Computed values

CaZnAsI (R-3m), +5.4% shear, axes [1-100] and [0001] by HSE06+D3(BJ) → calculated E_g^dir 1.537 eV
HgCr2O4 (mercury chromium oxide) (I41/amd), (100) in-plane biaxial strain of -3%, no out-of-plane cell relaxation by HSE06 → calculated E_g^dir 3.390 eV, max. atomic spin moment m_s 2.432 μB, strain-induced change in total energy 28.45 meV atom⁻¹, direction-averaged in-plane stress σ_ip (positive for tension) -13.82 GPa; vs expt.: HgCr2O4 (Fd-3m): ordered moment = 1.74 μB (for Cr, assuming a single magnetic phase, at a low temperature, by neutron diffraction, on a polycrystal)